PBE0 predicts that the (110) face of lithium cesium chromate (CsLiCrO4) [#216] (14.5 Å thick) (remark: doubtful) has an ionization potential of 7.77 eV.

r²SCAN predicts that the In2CO (11-20) surface [#160] (3.7 Å thick) has an ionization potential of 5.16 eV.

LDA gives the (001) surface of ZrTiO4 [I41/a] (7.8 Å film) an ionization potential of 7.48 eV.

HSE06@PBE predicts that a freestanding sheet of cadmium(II) chloride (CdCl2) [#166] (3-layer slab) has an ionization potential of 8.94 eV.

GGA-PBE predicts that the K4HgP2 (11-20) surface [#166] (5.6 Å thick) has an ionization potential of 2.10 eV.

PBEsol+D3 gives a (110)-oriented film of indium(III) antimonide (InSb) (~9 Å thick) an ionization potential of 4.57 eV.

GGA-PBEsol predicts that the (110) surface of AlSb [F-43m] (8.7 Å film) has an ionization potential of 4.89 eV. In the lab, it shows an ionisation energy of 5.15 eV (single crystal, (110) face, photoelectric threshold).

PBEsol+D3 gives a freestanding sheet of o-silicon monophosphide (1 monolayer) an ionization potential of 6.00 eV.

TPSS gives a freestanding sheet of SnSb2Te4 [#166] (2-layer slab) an ionization potential of 4.67 eV.

GGA-PBE predicts that the MgCd3O4 (010) surface [#38] (13.0 Å thick) has an ionization potential of 5.48 eV.

PBE+D4 gives the InGa2AsSb2 (11-20) surface [#156] (8.6 Å thick) an ionization potential of 4.55 eV.

HSE06@PBE predicts that the β-trisilicon tetranitride (0001) surface [#176] (5.8 Å thick) has an ionization potential of 7.07 eV.

optB86b-vdW gives the CaGaGeH (11-20) surface [#156] (10.4 Å thick) an ionization potential of 4.27 eV.

HSE06@PBE gives a sheet of 3R-WS2 [R3m] (2 layers) (remark: doubtful) an ionization potential of 5.41 eV. When WS2 (R3m) is measured, the ionisation energy is 5.74 eV (film, 1 layer).

r2SCAN+rVV10 gives the (001) surface of NiNbO4 [P2/c] (7.5 Å film) an ionization potential of 7.28 eV.

rSCAN gives the PbSiC2 (11-20) surface [#160] (10.2 Å thick) an ionization potential of 4.14 eV.

GGA-PBEsol predicts that the (100) face of hafnium titanate (HfTiO4) [#113] (9.4 Å thick) has an ionization potential of 7.56 eV.

GGA-PBE gives a sheet of Ge2TeSe an ionization potential of 4.34 eV.

GGA-PBE predicts that the ilmenite cadmium metastannate (11-20) surface [#148] (5.5 Å thick) has an ionization potential of 6.60 eV.

HSE06@PBE predicts that the SnGe2Te3 (010) surface [#8] (8.6 Å thick) has an ionization potential of 4.93 eV.

HSE predicts that the (10-11) surface of BeF2 [P6222] (10.0 Å film) has an ionization potential of 10.56 eV.

WC gives the wurtzite magnesium telluride (10-10) surface (12.0 Å thick) an ionization potential of 5.83 eV.

LDA predicts that a freestanding sheet of alpha-stannous oxide [#129] (1 monolayer) has an ionization potential of 5.64 eV. Measurements on SnO (P4/nmm) find an ionisation energy of 4.65 eV (film, p-type, measured in air, photoelectron spectroscopy in air).

GGA-PBEsol gives the (11-20) face of scandium(III) oxide (Sc2O3) [#160] (10.2 Å thick) an ionization potential of 5.30 eV.

PBE+D3(BJ) predicts that a freestanding sheet of Bi3SbTe6 [#8] (1 monolayer) has an ionization potential of 5.23 eV.

LDA predicts that a freestanding sheet of alpha-germanium monoselenide (3-layer slab) has an ionization potential of 4.76 eV. When GeSe (orthorhombic (GeS-type, Pnma)) is measured, the ionisation energy is 5.47 eV (photoemission).

WC predicts that the (110) surface of LiZnP [F-43m] (18.3 Å film) has an ionization potential of 4.00 eV.

HSE predicts that a freestanding sheet of HfPt3S3Se5 [#6] (1 monolayer) (remark: doubtful) has an ionization potential of 5.90 eV.

GGA-PBEsol gives a (001)-oriented film of caesium iodide (CsI) (roughly 8 Å in thickness, outermost Cs sites occupied by Tl) an ionization potential of 5.85 eV.

GGA-PBEsol predicts that a freestanding sheet of Bi3SbTe4Se2 has an ionization potential of 5.42 eV.

HSE predicts that the cubic gallium(III) antimonide (110) surface (13.2 Å thick) has an ionization potential of 4.85 eV. In experiments on the (110) surface of GaSb (F-43m), the ionisation energy is 4.79 eV (single crystal, (110) face, 1x1 surface).

GGA-PBEsol gives a (11-20) film of MgZnO2 (about 8 Å thick ({110} on the underlying cubic axes), with Sn for the outermost Mg) an ionization potential of 5.34 eV.